{"compound": "rhombohedral AcTe₂Tl", "space_group": "R-3m, No. 166", "method": "optB88-vdW", "volume [Å³ per atom]": 40.3}
{"compound": "orthorhombic CsFeO₂", "space_group": "Pca2₁, No. 29", "method": "DFT-HSE06", "volume [Å³ per atom]": 18.7}
{"compound": "triclinic K₂Te₇", "space_group": "P-1, No. 2", "system": "non-spin-polarized", "method": "r²SCAN+rVV10", "volume [Å³ per atom]": 35.5}
{"compound": "Mg4Mn2SiO8", "space_group": "I4/mmm", "method": "r²SCAN+U", "volume [Å³ per atom]": 10.2}
{"compound": "monoclinic Ca₄MnO₅", "space_group": "Cm, No. 8", "method": "r²SCAN+U", "volume [Å³ per atom]": 13.8}
{"compound": "tetragonal CuLi₂S₂", "space_group": "P-4m2, No. 115", "method": "DFT-r2SCAN", "volume [Å³ per atom]": 15.9}
{"compound": "low-temperature phase manganese bismuth", "space_group": "P6₃/mmc, No. 194", "method": "r²SCAN+rVV10", "volume [Å³ per atom]": 23.8, "experimental value": "volume 24.50 Å³/atom (diffraction)"}
{"compound": "KMnO2", "space_group": "P21/m", "method": "r²SCANh", "volume [Å³ per atom]": 13.7}
{"compound": "monoclinic HfLuO₆Ta", "space_group": "C2/c, No. 15", "method": "DFT-PBE", "volume [Å³ per atom]": 12.6}
{"compound": "monoclinic silver cyanate", "space_group": "P2₁/m, No. 11", "method": "r²SCAN+rVV10", "volume [Å³ per atom]": 14.0, "experimental value": "volume 14.89 Å³/atom (diffraction)"}
{"compound": "tetragonal BaO₆Pa₂", "space_group": "P4/mmm, No. 123", "method": "DFT-r2SCAN", "volume [Å³ per atom]": 18.2}
{"compound": "tetragonal Ag₃Al₂ITe₄", "space_group": "I-4m2, No. 119", "method": "r²SCANh", "volume [Å³ per atom]": 31.5}
{"compound": "monoclinic Cs₄PdSn₄", "space_group": "C2/c, No. 15", "method": "DFT-PBE", "volume [Å³ per atom]": 43.9}
{"compound": "monoclinic AlCuRh", "space_group": "P2/m, No. 10", "method": "DFT-r2SCAN", "volume [Å³ per atom]": 12.8}
{"compound": "monoclinic Li₂S₃U", "space_group": "C2/m, No. 12", "method": "DFT-r2SCAN", "volume [Å³ per atom]": 20.1}
{"compound": "LiZr5Sb3", "space_group": "P63/mcm", "method": "DFT-PBE", "volume [Å³ per atom]": 21.1}
{"compound": "tetragonal beryllium hypophosphite", "space_group": "I-42d, No. 122", "method": "r²SCAN+rVV10", "volume [Å³ per atom]": 25.0, "experimental value": "Be(H2PO2)2 (P41212): volume 11.45 Å³/atom (293 K, diffraction)"}
{"compound": "Li4Fe3GaO8", "space_group": "R-3m", "method": "r²SCAN+U", "volume [Å³ per atom]": 9.1}
{"compound": "monoclinic Cl₉H₃Sb₄", "space_group": "Pm, No. 6", "method": "r²SCAN+D4", "volume [Å³ per atom]": 27.7}
{"compound": "tetragonal Ge₄Mn₃RuY₂", "space_group": "P-4m2, No. 115", "method": "DFT-r2SCAN", "volume [Å³ per atom]": 17.7}
{"compound": "tetragonal CdCl₄Fe", "space_group": "P-42c, No. 112", "method": "r²SCAN+U", "volume [Å³ per atom]": 28.9}
{"compound": "hexagonal PtSnTm", "space_group": "P-62m, No. 189", "method": "DFT-PBE", "volume [Å³ per atom]": 21.4}
{"compound": "cubic Ba₂Cl₆Ru", "space_group": "Fm-3m, No. 225", "method": "DFT-PBE", "volume [Å³ per atom]": 25.2}
{"compound": "tetragonal AuCuI₄", "space_group": "P4₂/mcm, No. 132", "method": "r²SCAN+rVV10", "volume [Å³ per atom]": 37.8}